Calculated properties

crystal & space group & method & critical temperature within the anisotropic Migdal–Eliashberg formalism [K] & experiment \\
\hline
Sc2Rh4PbBi & P4/mmm & anisotropic Eliashberg theory in PBEsol & 0.0 & - \\
Nb5 W1 & Cmmm, orthorhombic & anisotropic Eliashberg theory in PBEsol & 7.7 & - \\
Cd1 In2 Rh3 & P-3m1, trigonal & anisotropic Eliashberg theory in PBEsol & 0.0 & - \\
fluorite-type NbH2 & Fm-3m & anisotropic Eliashberg theory in PBEsol & 0.6 & - \\
β-MoB2 & R-3m & anisotropic Eliashberg theory in PBEsol & 0.5 & - \\
SrNiP & P-6m2 & anisotropic Eliashberg theory in PBEsol & 0.1 & - \\
hexagonal Laves phase CaMg$_{2}$ & - & anisotropic Eliashberg theory in PBEsol & 0.0 & - \\
Sc1 Zn2 Zr1 & Fm-3m, cubic & anisotropic Eliashberg theory in PBEsol & 0.8 & - \\
B1 Be1 Sc1 & P-6m2, hexagonal & anisotropic Eliashberg theory in PBEsol & 9.4 & - \\
Hf1 Ta1 Tc1 & I4mm, tetragonal & anisotropic Eliashberg theory in PBEsol & 0.0 & - \\
Au1 Ba2 & R-3m, rhombohedral & anisotropic Eliashberg theory in PBEsol & 0.0 & - \\
Y2B3C5 & Amm2 & anisotropic Eliashberg theory in PBEsol & 4.5 & - \\
Cu2 Na1 P2 & I4/mmm, tetragonal & anisotropic Eliashberg theory in PBEsol & 0.0 & - \\
Ga2 Nb1 Zr3 & P-3m1, trigonal & anisotropic Eliashberg theory in PBEsol & 4.9 & - \\
As1 Li2 Rh1 & F-43m, cubic & anisotropic Eliashberg theory in PBEsol & 7.8 & - \\
Si1 Ti1 & Cmcm, orthorhombic & anisotropic Eliashberg theory in PBEsol & 0.0 & - \\
Ra3Au2 & P4/mbm & anisotropic Eliashberg theory in PBEsol & 0.0 & - \\
La1 Ni1 Pt4 & P-6m2, hexagonal & anisotropic Eliashberg theory in PBEsol & 0.4 & - \\
tetragonal SnP & - & anisotropic Eliashberg theory in PBEsol & 0.1 & SnP (Fm-3m): superconducting temperature = 2.8 K \\
B2 C1 Pd2 Th1 & I4/mmm, tetragonal & anisotropic Eliashberg theory in PBEsol & 12.0 & superconducting temperature = 14.5 K (LuNi2B2C type) \\
Ag1 Ba1 Sn3 & I4mm, tetragonal & anisotropic Eliashberg theory in PBEsol & 0.0 & - \\
Ac2AgGa7 & P-4m2 & anisotropic Eliashberg theory in PBEsol & 0.0 & - \\
BaSrPt & R3m & anisotropic Eliashberg theory in PBEsol & 0.0 & - \\
Rh1 Te2 & Pa-3, cubic & anisotropic Eliashberg theory in PBEsol & 3.7 & superconducting temperature = 1.51 K (C2) \\